Calculated properties

Compound & Symmetry & System & lab value & Method & Remark & Result \\
\hline
PtSe & P4₂/mmc, #131 & - & - & HISS & - & calculated Eg 1.66 eV \\
PtTe & R3m, #160 & - & PtTe (P63/mmc): volume 19.93 Å³/atom (diffraction) & OFR2 & - & cell volume per atom 22.2 Å^3/atom \\
ceria (cerium(IV) oxide) & - & under biaxial strain of +1% in the (001) plane & - & DFT-PBEsol & - & lowest Γ-point phonon frequency excluding acoustic modes (imaginary reported as negative) 268.0 cm⁻¹ \\
Ag₂ThBr₆ & P-31m, #162 & - & - & SCAN & doubtful & hole conductivity effective mass (directional harmonic mean) 1.323 m₀ \\
RuAl₂ & I4/mmm, #139 & - & - & r²SCAN+SOC & - & cell volume per atom 13.7 Å^3/atom \\
Z phase (TaCrN) & - & under biaxial strain of +1.5% in the (001) plane, other dimensions fixed & - & r²SCAN+rVV10 & - & density of electronic states g(E) within roughly 0.2 eV on either side of the Fermi level 0.366 states/eV per atom; strain energy per atom 13.08 meV/atom; avg. in-plane stress (+ = tension) 12.43 GPa \\
Cs₂CdO₂ & I4/mmm, #139 & - & - & PET-OMat-S (machine-learned potential) & without LO-TO splitting & maximum zone-center phonon frequency (no LO-TO splitting) 599 cm⁻¹ \\
InScO₃ & R3c, #161 & - & - & DFT-r2SCAN & - & lowest Γ-point phonon frequency excluding acoustic modes (imaginary reported as negative) 145.3 cm⁻¹; direction-averaged lattice contribution to the thermal conductivity at 300 K 12.99 W/(m·K); κL (⊥ c, 300 K) 12.78 W/(m·K); lattice contribution to the c-axis thermal conductivity at 300 K 13.41 W/(m·K); mean phonon thermal conductivity κph at 300 K, excluding phonon-isotope scattering 13.00 W/(m·K) \\
TeAsF & P3m1, #156 & - & - & DFT (LDA) & doubtful & low-frequency dielectric constant 108.3 \\
Ti₆Mn₄CoPd & I4/mmm, #139 & - & - & DFT-PBEsol & without LO-TO splitting & maximum zone-center phonon frequency (no LO-TO splitting) 345 cm⁻¹ \\
Hf₃Ag₂AuZn₆ & Immm, #71 & - & - & DFT-PBEsol & - & bulk modulus B0 128 GPa \\
ordered Ga₀.₂₅Al₀.₇₅Sb₀.₇₅As₀.₂₅ & Pm, #6 & - & - & PBE0 & - & calculated Eg 1.52 eV \\
PdNiGaAl & P4mm, #99 & - & - & DFT-PBEsol & - & cell volume per atom 13.0 Å^3/atom \\
CaLaNi & Cmcm, #63 & - & - & DFT-HSE06 & - & lowest Γ-point phonon frequency excluding acoustic modes (imaginary reported as negative) 47.86 cm⁻¹ \\
GeSi₅ & Imm2, #44 & 4 GPa & - & GFN1-xTB (tight binding) & - & cell volume per atom 21.4 Å^3/atom \\
Ba₂In₆BiSb & Amm2, #38 & - & - & PET-OMat-S (machine-learned potential) & without LO-TO splitting & maximum zone-center phonon frequency (no LO-TO splitting) 129 cm⁻¹ \\
TaNiCuSi₂ & I-4m2, #119 & - & - & DFT-r2SCAN & - & lowest Γ-point phonon frequency excluding acoustic modes (imaginary reported as negative) 139.3 cm⁻¹ \\
MgPb₂I₆ & C2/m, #12 & - & - & r²SCAN+D3(BJ) & - & unit-cell parameter a 16.25 Å; lattice constant b 4.404 Å; lattice constant c 10.52 Å; mass density 5.447 g/cm3; average nearest-neighbor distance ⟨dNN⟩ 3.067 Å; cell angle beta (conventional cell) 103.5 degrees \\
ZrTeS₄ & P2/m, #10 & +5.4% shear, axes [100] and [010] & - & PET-OMat-S+D3(BJ) (machine-learned potential) & - & lowest Γ-point phonon frequency excluding acoustic modes (imaginary reported as negative) 49.70 cm⁻¹ \\
W₃S₅Se & P3m1, #156 & - & - & HSE06+D3(BJ) & - & calculated lowest direct band-gap energy E_dir 1.948 eV; hole conductivity effective mass (directional harmonic mean) 0.583 m₀ \\
ordered Ga₀.₈₇₅Al₀.₁₂₅As₀.₈₇₅P₀.₁₂₅ & R3m, #160 & - & - & DFT-r2SCAN & - & lowest Γ-point phonon frequency excluding acoustic modes (imaginary reported as negative) 33.44 cm⁻¹ \\
InGe₂Te₃ & P-3m1, #164 & in the InSn₂Te₃ lattice & - & DFT-PBEsol & - & density of electronic states g(E) within roughly 0.2 eV on either side of the Fermi level 0.448 states/eV per atom; direction-averaged Drude plasma frequency 3.901 eV; ħω_p,ab 3.780 eV; c-axis Drude plasma frequency 4.131 eV; orientation-averaged ρλ product 20.95 10⁻¹⁶ Ω m²; in-plane ρ0 × λ (⊥ c) 22.18 10⁻¹⁶ Ω m² \\
nickel sulphide (NiS) & F-43m, #216 & - & - & DFT (LDA) & - & density of electronic states g(E) within roughly 0.2 eV on either side of the Fermi level 0.910 states/eV per atom; average Fermi velocity 5.542 10⁵ m/s; total energy with respect to the R3m structure 79.13 meV/atom \\
Zn₂RhCu & P4mm, #99 & - & - & DFT-PBEsol & - & lowest Γ-point phonon frequency excluding acoustic modes (imaginary reported as negative) 137.4 cm⁻¹ \\